DFT results

A cadmium dopant on a bismuth site in a sheet of SnBiSbSe4 (1/4 substitution) was studied in DFT-PBE (remark: doubtful), where its workfunction equals 5.65 eV.
The (001) surface of MoCrSi2 (P21) (14.1 Å film) was studied in DFT (LDA), where its workfunction equals 4.13 eV.
Within DFT-PBEsol, the (100) surface of BaSrRuO4 (I4mm) (3.9 Å film) is found to have a workfunction of 2.64 eV.
Within DFT-PBEsol, the (10-10) surface of MoRe (R-3m) (6.4 Å film) is found to have a workfunction of 4.22 eV.
A thin (001)-oriented layer of LiAg2 (t_film ≈ 14 Å, surface ∥ parent {0001}_hex, Cu replacing the outermost Ag) was studied in DFT-PBEsol, where its workfunction equals 3.79 eV.
a (100)-oriented HfZrCN surface (Pmn21, No. 31) (slab thickness = 9.7 Å) was studied in DFT-PBE, where its workfunction equals 3.54 eV.
a (100)-oriented CuZnAl4 surface (I422, No. 97) (slab thickness = 6.2 Å) was studied in DFT-PBEsol, where its workfunction equals 4.40 eV.
Within DFT (LDA), a (110)-oriented B2 CoFe surface (slab thickness = 5.9 Å) is found to have a workfunction of 4.89 eV.
Within DFT-PBEsol, a thin (110)-oriented layer of NiFe (approximately 9 Å thick, {100} in cubic notation, with manganese replacing the outermost iron) is found to have a workfunction of 4.46 eV.
a (100)-oriented Ta2NbAl9 surface (C2/m, No. 12) (slab thickness = 8.5 Å) was studied in DFT (LDA), where its workfunction equals 4.40 eV.
Within rev-vdW-DF2, a (001)-oriented LiAlSi surface (P4/nmm, No. 129) (slab thickness = 13.2 Å) is found to have a workfunction of 3.38 eV.
The (110) surface of MgNi2Ga (Fm-3m) (6.2 Å film) was studied in DFT-r2SCAN, where its workfunction equals 4.37 eV.
Within DFT-PBEsol, a (101)-oriented tetragonal BaNi2As2 surface (slab thickness = 3.8 Å) is found to have a workfunction of 4.37 eV.
Within DFT (LDA), the (110) surface of white tin (tin) (slab thickness = 6.3 Å) is found to have a workfunction of 4.34 eV. In experiments on Sn (I41/amd), the work function is 4.42 eV.
Within DFT (LDA), a (001)-oriented rock-salt thorium mononitride surface (Fm-3m, No. 225) (slab thickness = 12.8 Å) is found to have a workfunction of 2.21 eV. When ThN (Fm-3m) is measured, the work function is 3.1 eV.
a (010)-oriented indium monoselenide surface (Pnnm, No. 58) (slab thickness = 5.6 Å) was studied in DFT (LDA) (remark: doubtful), where its workfunction equals 4.89 eV. When InSe (R3m) is measured, the work function is 4.5 eV ((001) face, XPS secondary-electron cutoff).
The (100) surface of TaMo2 (Fmmm) (6.3 Å film) was studied in DFT-r2SCAN, where its workfunction equals 3.83 eV.
Within DFT-PBEsol, the (001) surface of marcasite FeTe2 (Pnnm) (7.8 Å film) (remark: doubtful) is found to have a workfunction of 4.78 eV.
Within DFT-PBEsol, a thin (001)-oriented layer of nickel monosilicide (approximately 9 Å thick, with Fe on the outermost Ni sites) is found to have a workfunction of 4.62 eV.
a (100)-oriented eta2-AlCu surface (slab thickness = 18.9 Å) was studied in DFT-r2SCAN, where its workfunction equals 3.95 eV.
The (11-20) surface of MoRu (P-6m2) (8.2 Å film) was studied in DFT (LDA), where its workfunction equals 4.48 eV.
Within rVV10, an atomically thin sheet of HfTaSe2Te2 (Pm, No. 6) (3-layer stack) (remark: doubtful) is found to have a workfunction of 4.81 eV.
The (11-20) surface of HfZrN2 (P-6m2) (4.7 Å film) was studied in DFT-PBEsol, where its workfunction equals 3.72 eV.
Within DFT (LDA), a (110)-oriented CuAu-type MgIn surface (slab thickness = 13.7 Å) is found to have a workfunction of 4.19 eV.
Within PBE+rVV10L, a (110)-oriented face-centered cubic palladium surface (slab thickness = 6.9 Å) is found to have a workfunction of 4.82 eV. As measured, it has a work function of 5.07 eV ((110) face, from a review of measurements).
Within DFT (LDA), a (110)-oriented CoCuAl2 surface (Cmme, No. 67) (slab thickness = 8.5 Å) is found to have a workfunction of 4.89 eV.
The (110) surface of β-ZrSi (Cmcm) (14.0 Å film) was studied in DFT-PBE, where its workfunction equals 2.71 eV.
a (110)-oriented PtInAl surface (F-43m, No. 216) (slab thickness = 6.6 Å) was studied in DFT-PBE, where its workfunction equals 4.39 eV.
A (010) film of FeCoB2 (about 8 Å thick (on the ordered crystal's own axes)) was studied in DFT-PBEsol, where its workfunction equals 4.78 eV.
A thin (010)-oriented layer of PdIn2 (approximately 7 Å in thickness, {100}-oriented with respect to the parent tetragonal axes) was studied in DFT-PBEsol, where its workfunction equals 4.44 eV.
Within RPBE, a (111)-oriented γ′-TaCo3 surface (slab thickness = 10.4 Å) is found to have a workfunction of 4.77 eV.
Within DFT (LDA), a (010)-oriented PtNiGeSi surface (Pmc21, No. 26) (slab thickness = 11.8 Å) is found to have a workfunction of 4.89 eV.